Sr2SeTe [P4/nmm] by HSE06 → calculated band-gap energy 2.5 eV
BiNO2F6 [Cmmm], at 6 GPa by HSEsol → calculated band-gap energy 5.1 eV
CuGaBr4 [C2] by HSE06 → calculated band-gap energy 3.5 eV
cubic Na3Sb by vdW-DF3-opt1 → calculated band-gap energy 0.5 eV; vs experiment: Na3Sb (hexagonal, P63/mmc): band gap = 1.1 eV (n-type photocathode)
Ba2InO3F [P4/nmm], -1% biaxial strain in the (001) plane by DD-PBE0 → calculated band-gap energy 4.7 eV; vs experiment: unstrained Ba2InO3F (P4/nmm): band gap = 4.28 eV (powder, diffuse reflectance)
LiYRhSb [F-43m], on the lattice of LiScRhSb by HSE06 → calculated band-gap energy 1.3 eV
Ca2HfOS3 [Immm] by HSE06 → calculated band-gap energy 2.4 eV
karrooite (MgTi2O5) by LDA → calculated band-gap energy 2.8 eV; vs experiment: band gap = 3.6 eV (298 K)
TiCr5 [C2/m] by r2SCAN+rVV10 → calculated band-gap energy 0.0 eV
NaBaTi2O6 [P4/mmm] by BEEF-vdW → calculated band-gap energy 0.0 eV
YSc3C2Te2 [P3m1] by SCAN+rVV10 → calculated band-gap energy 0.0 eV
HfZrMo2N4 [P2/m] by PBEsol → calculated band-gap energy 0.0 eV
NaCaLaF6 [P3] by HSE06 → calculated band-gap energy 9.6 eV
Ga3In2Bi5 [I-4m2], +1.6% biaxial strain in the (100) plane by PBEsol → calculated band-gap energy 0.0 eV
Cs2K2ZnBi2 [R-3m] by HSE06 → calculated band-gap energy 0.9 eV
YAgSi [P-6m2] by r²SCAN → calculated band-gap energy 0.0 eV
Ba2TiGeO6 [Fm-3m], on the lattice of Sr2TiGeO6 by HSE06 → calculated band-gap energy 4.7 eV
NbCu3 [P6_3/mmc] by r²SCAN → calculated band-gap energy 0.0 eV
BaMgO2 [P4/nmm] by HSE06 → calculated band-gap energy 4.2 eV
SrIn2O4 [Pnma], +2.4% uniaxial strain along [001] by AM05 → calculated band-gap energy 2.0 eV; vs experiment: unstrained SrIn2O4 (tunnel structure, Pnma): band gap = 3.6 eV
Na3WO3F3 [R3] by DD-RSH-CAM → calculated band-gap energy 9.2 eV
CsLuRuH6 [F-43m] by PBEsol → calculated band-gap energy 1.8 eV
MgZrRu4 [F-43m], on the lattice of MgZrFe4 by HSE06 → calculated band-gap energy 0.0 eV
CaO [P6_3/mmc] by PBEsol → calculated band-gap energy 3.1 eV; vs experiment: CaO (Fm-3m): band gap = 6.9 eV (direct, from optical data)